First-principles data

γ′-Ni3Al (space group Pm-3m), +2% uniaxial strain along [001]; DFT (LDA); net magnetic moment 0.1 μB/atom; vs measured: unstrained Ni3Al (Pm-3m): saturation moment per atom 0.0563 μB (magnetization measurement)
Zr5Co (space group P4/mmm); DFT-r2SCAN; volume 21 Å³/atom
Cr1 Mo2 W1 (space group No. 216), (001)-plane biaxial strain: -2.25%; DFT-r2SCAN; lowest optical phonon at the zone centre (negative if imaginary) 182.1 cm⁻¹
Mo1 Nb1 Se3 Te1 (space group No. 156), (0001)-plane biaxial strain: -2%; rVV10; lowest optical phonon at the zone centre (negative if imaginary) 22.03 cm⁻¹
Hf1 S6 V2 (space group No. 162); rVV10; net magnetic moment 0.2 μB/atom
Ni3Ge (space group P63/mmc), +1.2% uniaxial strain along [1-100]; DFT-r2SCAN; lowest optical phonon at the zone centre (negative if imaginary) 40.13 cm⁻¹
W2S3Se (space group Imm2), on the lattice of Sn2S3Se; DFT-r2SCAN; density of states within about 0.4 eV of the Fermi level 0.533 states/eV per atom
YZn2Al3 (space group P6/mmm); DFT (LDA); volume 17 Å³/atom
Ag1 Au2 Cu9 (space group No. 164); DFT-PBEsol; lowest optical phonon at the zone centre (negative if imaginary) 72.29 cm⁻¹
Ge2 Ru3 Zn1 (space group No. 123); OFR2; density of states within about 0.4 eV of the Fermi level 0.671 states/eV per atom
B2 P1 Sb1 (space group No. 160), +4.5% biaxial (0001) strain at constant perpendicular cell length; PET-OMat-S (machine-learned potential); energy relative to the unstrained cell 52.77 meV/atom; mean in-plane stress, positive in tension 11.43 GPa
Nb1 Ni1 Pt1 (space group No. 15), (001)-plane biaxial strain: +1.5%; HSEsol; calculated band gap 0.0 eV
ordered BeSn₀.₅Ge₀.₅P₂ (space group No. 82), -1.5% biaxial (001) strain at constant perpendicular cell length; DFT-PBEsol; calculated band gap 0.7 eV
Al3 As2 P1 (space group No. 119), (001)-plane biaxial strain: -1%; PBEsol+D3; volume 22 Å³/atom
Bi1 K1 Se2 (space group No. 160); r²SCAN+D3(BJ)-ATM; mean electronic relative permittivity 8.124; long-wavelength refractive index (mean over directions) 2.850
Be1 Hg2 Mg1 Te4 (space group No. 121); DFT-r2SCAN; volume 31 Å³/atom
Al1 In1 Mg1 S2 Se2 (space group No. 5); DFT-PBEsol; static dielectric constant 9
ordered Cd₀.₈Hg₀.₂Te (space group No. 160); r²SCAN+D3(BJ) (remark: doubtful: it includes the strain energy of another functional's geometry); formation energy -0.5 eV/atom
Cu2FeSiSe4 (space group Fmm2); PBEsol+DMFT; largest lasting moment of a d shell in the paramagnet 3.771 μB; largest instantaneous moment of a d shell 3.816 μB
BaY (space group P-6m2); DFT-PBEsol; resistivity times mean free path, ρλ (in the basal plane) 14.51 10⁻¹⁶ Ω m²; resistivity times mean free path, ρλ (along c) 16.77 10⁻¹⁶ Ω m²
Cd1 Ga2 O4 (space group No. 111), (001)-plane biaxial strain: +2.4%; r²SCAN0; calculated band gap 4.1 eV; vs measured: unstrained Cd1 Ga2 O4 (Fd-3m): band gap 3.5 eV (powder, diffuse reflectance)
Cu2InGaSe4 (space group I-4); evGW0@r²SCAN; calculated band gap 2.0 eV
ordered Tl₂Sb₀.₅P₀.₅Bi (space group No. 82); MACE-MPA-0 (machine-learned potential); elastic constant C44 3.54 GPa; Poisson's ratio (Hill average) 0.431; longitudinal speed of sound in a polycrystal 2.210 km/s; transverse speed of sound in a polycrystal 0.767 km/s; elastic Debye temperature 77.97 K
Mg1 S1 (space group No. 59); HISS; calculated smallest direct gap 4.978 eV
As6 In7 Sb1 (space group No. 160); PET-OMAD-S+D3(BJ) (machine-learned potential); formation energy -0.1 eV/atom
Cu1 Ta2 W1 (space group No. 225); MS2; density of states within about 0.2 eV of the Fermi level 0.821 states/eV per atom; mean Fermi velocity 3.525 10⁵ m/s
In1 Mo3 (space group No. 123), in the Ta₃In lattice; r²SCAN+SOC; calculated band gap 0.0 eV
ordered Hf₀.₅Ti₀.₅S₂ (space group No. 15); DFT-HSE06; calculated band gap 1.2 eV
Mn2Co3Al (space group Cmmm); HSEsol; density of states within about 0.2 eV of the Fermi level 0.417 states/eV per atom; spin polarisation near the Fermi level -34.46 %; largest spin moment on one atom 3.717 μB
Ag3 C6 Cs2 K1 (space group No. 12); mBEEF; formation energy 0.2 eV/atom
Li2HgSiSe4 (space group I-4); DFT-PBEsol (remark: doubtful); hole mass (harmonic mean over directions) 1.040 m_e
Cd1 In2 O6 Si1 (space group No. 146), (0001)-plane biaxial strain: +1.5%; PET-OMAD-S (machine-learned potential); energy relative to the unstrained cell 5.424 meV/atom; mean in-plane stress, positive in tension 5.248 GPa